Simulation summary

r²SCAN+rVV10 predicts that tetragonal BiGa2S4 (P4/nnc, tetragonal) has an elastic shear modulus of 22 GPa and an elastic modulus of 53 GPa. rev-vdW-DF2 predicts that rhombohedral SbSiTe3 (R-3, rhombohedral) has a net magnetization of 0.00 μB per atom. r2SCAN meta-GGA gives orthorhombic Ti3Ga2Al3 (Pmmm, orthorhombic) a product λ⟨ω²⟩ of EPC constant and mean square phonon frequency in r2SCAN, with any SOC correction of 179 meV² and an ω_log of 25.1 meV. r2SCAN meta-GGA predicts that HgSbAs (R3m) has a reflectivity difference ΔR between polarisations at λ = 633 nm of 3 points. r²SCAN, from the Fermi surface predicts that Ta2AlC MAX phase (P63/mmc) has an average plasma frequency ωp of 5.07 eV. AMSET without the carriers' screening of phonons (r²SCAN's bands fitted to HSE06's, with spin-orbit coupling) gives cubic RhSbTe (P2_13, cubic) an AMSET thermopower at n = 10¹⁹ cm⁻³ and T = 600 K of -499 μV/K, a polar optical phonon scattering rate of electrons in the pure crystal at 600 K of 33.1 per ps, a Fröhlich scattering fraction for electrons in the impurity-free crystal at 600 K of 91 % and an n-type electrical conductivity from AMSET at a carrier density of 10¹⁹ cm⁻³ and T = 600 K of 65 S/cm. r2SCAN meta-GGA predicts that the (100) surface of NaRu2O4 (Pnma) has a workfunction of 3.35 eV. r2SCAN meta-GGA gives orthorhombic Fe2SiSe4 (Pnma, orthorhombic) a theoretical density of 5.08 g/cm^3, a formation energy with respect to competing phases of 75 meV per atom and a cohesion energy of 3.83 eV per atom. r2SCAN meta-GGA predicts that orthorhombic Nb7B4C4 (Immm, orthorhombic) has a phonon-limited resistivity at room temperature along the most conductive direction (r2SCAN, with any spin-orbit correction) of 20.68 micro-ohm cm. r²SCAN+rVV10 gives monoclinic BiSbTe3 (P2/m, monoclinic) a B0 of 30 GPa. Experiment gives Zr3N4 (Pnma) a band gap of 1.8 eV (optical absorption). G0W0 from r²SCAN predicts that o-trizirconium tetranitride has an electron energy at the onset of rapid impact ionization from G0W0 of 6.25 eV, a calculated G0W0 band gap used for the impact ionization rates of 1.96 eV, a hole energy at the onset of rapid impact ionization from G₀W₀ of 4.6 eV and a G_0W_0 lifetime τe at E − E_CBM = 15 eV of 0.61 fs. HSE06 with spin-orbit coupling where it matters, at 300 K gives monoclinic AgZnGaS3 (Cm, monoclinic) a conduction-band DOS effective mass from HSE06 of 0.20 m0.